When Gd2In intermetallic (P6_3/mmc) is calculated with LDA, the magnetic moment is 4.90 μ_B/atom. We ran vdW-DF-cx on Ba2IrZnO6 (Fm-3m) (remark: not the ground state) and found that its magnetic moment is 0.26 μ_B/atom. We ran optB88-vdW on NbCo2Zn (Fm-3m) (+2.4% biaxial strain in the (001) plane, other dimensions held) and found that its magnetic moment is 0.25 μ_B/atom. When Co4Si (I4/m) (-1.5% uniaxial strain along [001], other dimensions held) is calculated with PBEsol, the magnetic moment is 0.79 μ_B/atom. When Ni3Pb intermetallic (Pm-3m) (lattice parameters set to Pt3Pb values) is calculated with HISS, the magnetic moment is 0.49 μ_B/atom. We ran PBEsol on CaReF6 (R-3) and found that its magnetic moment is 0.38 μ_B/atom. We ran mBEEF on Fe2CrCSn (P4/mmm) (ε_[001] = +3%, uniaxial) and found that its magnetic moment is 1.38 μ_B/atom. When Co3PdNi8 intermetallic (C2/m) is calculated with HSE06 (remark: doubtful: the cell isn't fully relaxed), the magnetic moment is 1.13 μ_B/atom. When VCo3Al2 intermetallic (P4/mmm) (ε_[001] = +2.4%, uniaxial) is calculated with PBEsol, the magnetic moment is 0.33 μ_B/atom. We ran PBEsol+SOC on Sr2Ag2NiO2Se2 (I4/mmm) and found that its magnetic moment is 0.07 μ_B/atom. We ran PBEsol+SOC on FeCu2Zn4 intermetallic (I4/mmm) and found that its magnetic moment is 0.30 μ_B/atom. We ran LDA on niobium manganese telluride (NbMnTe4) (P2/m) (lattice parameters set to IrMnTe4 values) and found that its magnetic moment is 0.59 μ_B/atom. We ran PBEsol on Sc2CoGa (P4/mmm) and found that its magnetic moment is 0.13 μ_B/atom. When BaSrCaFeO5 (Imm2) (at 4 GPa) is calculated with MVS, the magnetic moment is 0.44 μ_B/atom. We ran LDA on iron zinc telluride (FeZn3Te4) (P-42m) and found that its magnetic moment is 0.00 μ_B/atom. We ran LDA on vanadium gallium oxide (V3GaO8) (Cm) (ε_[010] = -3.6%, uniaxial) and found that its magnetic moment is 0.17 μ_B/atom. We ran TM on MnPd2Pb intermetallic (Fm-3m) and found that its magnetic moment is 1.06 μ_B/atom. Measurements on FePt (P4/mmm) find a net moment of 1.7 μB/atom. We ran WC on L10 FePt (P4/mmm) and found that its magnetic moment is 1.64 μ_B/atom. When HfFe5 intermetallic (F-43m) (at p = 7.5 GPa) is calculated with LDA, the magnetic moment is 1.36 μ_B/atom. We ran PBEsol on LaCo2SbAs (Fmm2) and found that its magnetic moment is 0.32 μ_B/atom. When MnRu2Sb (Fm-3m) is calculated with PBEsol+SOC, the magnetic moment is 1.01 μ_B/atom. When silver manganese gallium telluride (AgMn2GaTe4) (I-42m) is calculated with r²SCAN (remark: not the ground state), the magnetic moment is 1.25 μ_B/atom. In the lab, unstrained FeCo2Ge (Fm-3m) shows a saturation moment per atom of 1.427 μB (polycrystal, 1.8 K, VSM). We ran LDA on Heusler FeCo2Ge (Fm-3m) (+0.8% uniaxial strain along [111]) and found that its magnetic moment is 1.30 μ_B/atom. We ran PBEsol on Mn4SSe3 (Cm) (lattice parameters set to Zn4SSe3 values) and found that its magnetic moment is 2.24 μ_B/atom. We ran LDA on Cu2Co2PtNi intermetallic (P4/mmm) and found that its magnetic moment is 0.65 μ_B/atom. We ran r²SCAN on Mn2RuC6As6 (P-31m) and found that its magnetic moment is 0.67 μ_B/atom. When TiV2S3Se3 (P3m1) is calculated with r2SCAN+D3(BJ), the magnetic moment is 0.23 μ_B/atom. We ran LDA on NbTi2 intermetallic (Fd-3m) and found that its magnetic moment is 0.00 μ_B/atom. We ran PBEsol on Nb3Ru6Mn2Fe intermetallic (Immm) and found that its magnetic moment is 1.05 μ_B/atom. We ran LDA on CrSn4 intermetallic (Im-3m) (lattice parameters set to CrAl4 values) and found that its magnetic moment is 0.32 μ_B/atom. We ran HSE06 on inverse Heusler Mn2RuSn and found that its magnetic moment is 2.04 μ_B/atom. We ran rVV10 on vanadium titanium rhenium sulfide (V2TiReS8) (Pmm2) and found that its magnetic moment is 0.10 μ_B/atom.